Sn6As4OS [Cm, No. 8] was studied in DFT (r2SCAN) (remark: with spin-orbit coupling), where its energy above competing phases equals 141 meV/atom.

Zn4Ga6O12S [I-43m] was studied in DFT (r2SCAN), where its density equals 4.64 g/cm³, its energy above competing phases equals 72 meV/atom and its cohesive energy equals 4.46 eV/atom.

Within DFT (r2SCAN), Ti10Si3B17 [P-3m1, No. 164] is found to have a volume of 9.6 Å³ per atom.

Al2VO4 [Imma] was studied in DFT (r2SCAN), where its bulk modulus equals 218 GPa.

KYGeS3 [Pnma, No. 62] was studied in r2SCAN+rVV10, where its formation energy equals -1.53 eV per atom.

TiW3 [Cmcm, No. 63] was studied in DFT (r2SCAN), where its volume equals 15.8 Å³ per atom.

A (011)-oriented surface of Y11AgTa4O28 [P2, No. 3] was studied in DFT (r2SCAN) (remark: may be polar), where its surface energy equals 1.15 J/m².

Mn5O8 [R-3m] was studied in r2SCAN+U, where its volume equals 10.7 Å³ per atom. In the lab, Mn5O8 (C2/m) shows a volume of 10.42 Å³/atom (diffraction).

Within r2SCAN+rVV10, Cs6GaSb3 [P21/m] is found to have a net magnetic moment of 0.00 μB per atom.

Rb2Hf6C3O6 [P21/c, No. 14] was studied in DFT (r2SCAN), where its density equals 8.95 g/cm³, its cohesive energy equals 7.02 eV/atom and its states at Fermi level equals 0.148 per eV per atom.

MoCd7As15Se [P1, No. 1] was studied in r2SCAN+rVV10, where its largest atomic moment equals 1.93 μB, its magnetisation equals 0.00 T and its lead of parallel spins over the best other order equals -6 meV per magnetic atom.

Te3SO12 [P-1, No. 2] was studied in r2SCAN+D4, where its density equals 5.27 g/cm³ and its energy above competing phases equals 25 meV/atom.

Within DFT (r2SCAN), Ca7Al [Fm-3m, No. 225] is found to have a density of 1.69 g/cm³, an energy above competing phases of 144 meV/atom, a cohesive energy of 2.22 eV/atom and a states at Fermi level of 0.96 per eV per atom.

Within DFT (r2SCAN), RuZn3 [Pm-3m, No. 221] is found to have a density of 9.24 g/cm³, a cohesive energy of 2.85 eV/atom and a states at Fermi level of 0.331 per eV per atom.

(COS)(CO2)7 [R3, No. 146] was studied in r2SCAN+rVV10, where its net magnetic moment equals 0.00 μB per atom.

KCuS4 [C2/c, No. 15] was studied in hybrid DFT (HSE06), where its calculated band gap equals 2.63 eV.